Simulation summary

CaLa(PO4)F2 [Cc] was studied in r²SCAN, where its incompressibility equals 98 GPa.
Within r²SCAN, Fe2Co3 [I4/mmm] is found to have an enthalpy of formation of -0.2 eV/atom.
KCu3S2 [R-3m] was studied in DD-r2SCANH with spin-orbit coupling, where its calculated band gap Eg equals 2.5 eV. As measured, KCu3S2 (C2/m) has a band gap of 1.46 eV (powder, UV-vis absorption).
Within Boltzmann equation in r2SCAN, La3Ga2AlCr2O12 [I-42d] (remark: without scattering by spins) is found to have a ratio of largest to smallest principal lattice thermal conductivity at room temperature from the phonon Boltzmann equation at the r²SCAN level of 1.04, a κ_lat along the lowest-conductivity axis (T = 300 K, r²SCAN) of 8.40 W/(m K) and an average κL at room temperature (BTE, r2SCAN) of 8.53 W/(m K).